Calculated properties

Within r2SCAN+rVV10, Cu₈Mg₁₆In₇WSe₃₂ [No. 1] is found to have a shear modulus of 16 GPa and a Young's modulus of 43 GPa.
Within r2SCAN+rVV10, LaPtSn [P-62m] is found to have a shear modulus of 50 GPa and a Young's modulus of 128 GPa.
Sc3Ga2Ge3 [I4cm] was studied in r2SCAN, where its shear modulus equals 41 GPa and its Young's modulus equals 106 GPa.
niobium platinum telluride (Nb₂PtTe₆) [No. 12] was studied in r2SCAN+rVV10, where its shear modulus equals 17 GPa and its Young's modulus equals 43 GPa.
B19 MoIr was studied in r2SCAN, where its shear modulus equals 182 GPa and its Young's modulus equals 462 GPa.
sodium iridium oxide (Na₄IrO₄) [No. 87] was studied in r2SCAN, where its shear modulus equals 29 GPa and its Young's modulus equals 73 GPa.
intermetallic Sc₃MgPt₂ [No. 164] was studied in r2SCAN, where its shear modulus equals 24 GPa and its Young's modulus equals 66 GPa.
Within PBEsol, calcium nickel silicide (CaNi₅Si₃) [No. 62] is found to have a shear modulus of 64 GPa and a Young's modulus of 170 GPa.
intermetallic GdNi₂Sn [No. 194] was studied in r2SCAN, where its shear modulus equals 50 GPa and its Young's modulus equals 129 GPa.
Within r2SCAN+rVV10, In2BiAs [P-4m2] is found to have a shear modulus of 21 GPa and a Young's modulus of 54 GPa.
strontium rhodium carbide (Sr₂RhC₂) [No. 164] was studied in r2SCAN, where its shear modulus equals 24 GPa and its Young's modulus equals 64 GPa.
PbSb2O6-type strontium metaantimonate was studied in r2SCAN, where its shear modulus equals 50 GPa and its Young's modulus equals 130 GPa.
bismuth scandium ruthenium oxide (Bi₁₅Sc₁₆RuO₄₈) [No. 146] was studied in r2SCAN, where its shear modulus equals 44 GPa and its Young's modulus equals 116 GPa.
Within r2SCAN, Heusler Cu₂TiIn is found to have a shear modulus of 53 GPa and a Young's modulus of 141 GPa.
lithium magnesium oxide (Li₁₀Mg₄O₉) [No. 137] was studied in r2SCAN, where its shear modulus equals 66 GPa and its Young's modulus equals 163 GPa.
As measured, ZrFe2 (Fd-3m) has a shear modulus of 75.6 GPa (longitudinal and transverse sound velocities) and a Young's modulus of 186 GPa (polycrystal, sound velocities). C14 Laves phase ZrFe₂ was studied in r2SCAN, where its shear modulus equals 82 GPa and its Young's modulus equals 205 GPa.